Computed values

DFT-PBE predicts that Cr4Ir7Si6 (Im-3m) has a net moment of 0.73 μB/atom. DFT (LDA) gives Si7C3Ge4 (Imm2) a volume of 15.3 Å³/atom. SCAN predicts that IrMn (P4/mmm) (under biaxial strain of -1.2% in the (001) plane) has a density of states within about 0.4 eV of the Fermi level of 0.965 states/eV per atom, a largest spin moment on one atom of 2.920 μB, an energy relative to the unstrained cell of 4.341 meV/atom and a mean in-plane stress, positive in tension of -4.487 GPa. SCAN predicts that zincblende CdTe (under biaxial strain of +2.4% in the (001) plane) has a volume of 35.0 Å³/atom. In experiments on unstrained CdTe (F-43m), the volume is 34.01 Å³/atom (diffraction). SevenNet-0 (machine-learned potential) predicts that CaCdCo4O8 (F-43m) (under biaxial strain of -2% in the (001) plane) has an energy relative to the unstrained cell of 1.143 meV/atom and a mean in-plane stress, positive in tension of -0.900 GPa. PBE+U predicts that Ag8MnO6 (R-3) has an energy of formation of -0.53 eV/atom. DFT-r2SCAN predicts that Mo2P3F3 (Cmmm) (pressure: 6 GPa) has a lattice constant a of 8.476 Å, a lattice constant b of 9.223 Å, a lattice constant c of 3.932 Å, a density of 3.694 g/cm³, a mean distance to the nearest neighbour of 2.096 Å and a shortest distance from Mo to its first shell of neighbours of 1.979 Å. DFT-PBEsol gives K2Sb2Al2O7 (P-3m1) a mean electronic relative permittivity of 3.207, a long-wavelength refractive index (mean over directions) of 1.791 and a birefringence (extraordinary less ordinary index) of -0.120. GLLB-SC predicts that 2H-WTe2 (under biaxial strain of +1.5% in the (0001) plane) (remark: doubtful) has a hole mass (harmonic mean over directions) of 0.435 m_e. PBE+D3(BJ) predicts that Sr2CuO2Br2 (I4/mmm) (under biaxial strain of +2.4% in the (100) plane) has a lattice constant c of 17.45 Å, a density of 5.075 g/cm³, a mean distance to the nearest neighbour of 2.480 Å, a shortest distance from Sr to its first shell of neighbours of 2.594 Å, a longest distance from Sr to its first shell of neighbours of 2.652 Å and a strain normal to the (100) plane of -1.360 %. As measured, unstrained Sr2CuO2Br2 (I4/mmm) has a = 3.991, c = 17.136 Å (single crystal, single-crystal X-ray diffraction). DFT-PBEsol predicts that YCo3 (R-3m) has a lattice constant a of 4.887 Å, a lattice constant c of 23.99 Å, a density of 8.006 g/cm³, a mean distance to the nearest neighbour of 2.504 Å, a shortest distance from Y to its first shell of neighbours of 2.821 Å and a longest distance from Y to its first shell of neighbours of 3.353 Å. As measured, YCo3 (R-3m) has a = 5.004, c = 24.36 Å (PuNi3 type, powder, Debye-Scherrer X-ray diffraction). HSE06@PBE gives a sheet of CdI2 an ionization energy of 6.84 eV.